First-principles data

ordered MgSe₀.₂₅S₀.₂₅Te₀.₅ (space group C2)
functional: HSE06
lattice constant a: 8.680 Å
b: 12.16 Å
c-axis lattice parameter: 6.138 Å
mass per unit volume: 3.360 g/cm^3
avg. NN distance r_NN: 2.567 Å

In₂Ga₅P₅Sb₂ (space group R3m), at 1 GPa
functional: r2SCAN
lattice constant a: 4.066 Å
c-axis lattice parameter: 69.88 Å
mass per unit volume: 4.863 g/cm^3
avg. NN distance r_NN: 2.425 Å
d_min(In–first shell): 2.515 Å
maximum first-shell In–neighbour separation r_max: 2.806 Å

HgSe (space group P6₃/mmc)
functional: r2SCAN
lattice constant a: 4.533 Å
c-axis lattice parameter: 6.586 Å
mass per unit volume: 7.923 g/cm^3
avg. NN distance r_NN: 2.617 Å
minimum distance from Hg to any other atom: 2.617 Å
observed: HgSe (tiemannite, F-43m): density 8.239 g/cm³ (calculated from X-ray cell)

LaSc₃As₄Se₄ (space group Pm), +1.5% biaxial strain in the (010) plane
functional: HSE06
lattice constant a: 7.178 Å
b: 3.740 Å
c-axis lattice parameter: 9.603 Å
mass per unit volume: 5.730 g/cm^3
avg. NN distance r_NN: 2.720 Å
d_min(Se–first shell): 2.763 Å

C₁₀H₁₀Cl₂HgN₆O₂ (space group P1̄)
functional: HSE06+D3
lattice constant a: 3.869 Å
b: 6.297 Å
c-axis lattice parameter: 14.83 Å
mass per unit volume: 2.447 g/cm^3
avg. NN distance r_NN: 1.264 Å
d_min(N–first shell): 1.008 Å
observed: a = 3.845, b = 6.417, c = 14.854 Å (single crystal, 298 K, single-crystal X-ray diffraction, on the paper's own axes)

WTlCl₆ (space group F4̄3m)
functional: r2SCAN
lattice constant a: 9.798 Å
mass per unit volume: 4.243 g/cm^3
avg. NN distance r_NN: 2.470 Å

Rb₂K₂AgAuP₂ (space group Pm), -0.75% biaxial strain in the (010) plane
functional: HSE06
lattice constant a: 6.309 Å
b: 12.48 Å
c-axis lattice parameter: 6.312 Å
mass per unit volume: 4.269 g/cm^3
avg. NN distance r_NN: 2.903 Å
d_min(Ag–first shell): 2.441 Å

ordered MoS₀.₅Te₁.₅ (space group P3m1), +3% biaxial strain in the (0001) plane
functional: rev-vdW-DF2
lattice constant a: 3.554 Å
c-axis lattice parameter: 26.86 Å
mass per unit volume: 6.858 g/cm^3
avg. NN distance r_NN: 2.659 Å
d_min(S–first shell): 2.487 Å
maximum first-shell S–neighbour separation r_max: 2.489 Å